Simulation summary

SrAgBiSe3 (P2_1/m); r²SCAN; atomic volume 27.6 Å³ per atom
La2NiCuAs2 (P-6m2); TM; atomic volume 20.5 Å³ per atom
ordered AgAuSn0.5Ge0.5O2 (P-1), 2/2 superlattice; SevenNet-l3i5 (machine-learned potential); atomic volume 16.5 Å³ per atom
ordered InAl0.5Ga0.5NAs (Pc), 2/2 superlattice; r²SCAN; atomic volume 18.9 Å³ per atom
KYbSe2 (P6_3/mmc); r²SCAN; atomic volume 28.0 Å³ per atom [measured: KYbSe2 (R-3m): volume 27.68 Å³/atom (293 K, diffraction)]
MoSi2-type Au2Al; TM; atomic volume 16.1 Å³ per atom
Sr2AlInSn3 (C2/m), 2/2 superlattice; r²SCAN; atomic volume 29.1 Å³ per atom
CaAsH (R3m); r²SCAN; atomic volume 19.2 Å³ per atom
Cs2PdSb2 (Cmcm); GGA-PBEsol; atomic volume 37.9 Å³ per atom
Cr4CoRh (F-43m), 1/1 superlattice; HISS; atomic volume 11.3 Å³ per atom
ZrSeS (R3m), 4/4 superlattice; r²SCAN+rVV10; atomic volume 24.5 Å³ per atom
Sc2InAlN4 (Pm); GAM; atomic volume 14.0 Å³ per atom
SrC2 (C2/m); PET-OMat-S+D3(BJ) (machine-learned potential); atomic volume 19.0 Å³ per atom [measured: SrC2 (I4/mmm): volume 19.09 Å³/atom (diffraction)]
AmI3 (P6_3/m); GGA-PBEsol; atomic volume 36.1 Å³ per atom
Hf2CrZn (P4/mmm); r²SCAN; atomic volume 17.2 Å³ per atom
Fe2CoNi (Pmmm); GGA-PBEsol; atomic volume 10.8 Å³ per atom
Zr4CuZnGa2 (R-3m); GGA-PBEsol; atomic volume 17.8 Å³ per atom
Ca3MgN (Pm-3m); r²SCAN; atomic volume 25.0 Å³ per atom
ZnHg2SSe2 (Cmc2_1); SG4; atomic volume 25.3 Å³ per atom
NiAl2 (Fm-3m); HSE; atomic volume 14.9 Å³ per atom
ordered Mg0.75Zn0.25S (P-43m); r²SCAN; atomic volume 21.8 Å³ per atom
BeCu2SiSe2S2 (Pm), 2/2 superlattice; PET-MAD-S 1.6 (machine-learned potential); atomic volume 18.1 Å³ per atom
TmPtSb (F-43m); MACE-MPA-0 (machine-learned potential); atomic volume 23.3 Å³ per atom
1T-TaS2 (P-3m1); LDA; atomic volume 17.7 Å³ per atom [measured: TaS2 (Fmm2): volume 35.06 Å³/atom (diffraction)]
CsErS2 (R-3m); MACE-MPA-0 (machine-learned potential); atomic volume 28.9 Å³ per atom
Hf6FeSe2 (P-62m); HSE12; atomic volume 18.6 Å³ per atom
RuCoCuGa (P4mm); r²SCAN; atomic volume 12.3 Å³ per atom
ordered TaTeSe1.5S1.5 (Pm), 1/1 superlattice; HSE; atomic volume 23.9 Å³ per atom
Mg2SnGeO6 (Amm2), 2 + 2 superlattice; MACE-MPA-0+D3(BJ) (machine-learned potential); atomic volume 10.1 Å³ per atom
Sr2OTe (P4/nmm); GAM; atomic volume 28.9 Å³ per atom
ordered VSi0.5Ge0.5O2 (R-3m), 2/2 superlattice; PET-OMat-S (machine-learned potential); atomic volume 12.3 Å³ per atom
ZrNiCuAl (P-3m1); PET-OMat-S (machine-learned potential); atomic volume 15.1 Å³ per atom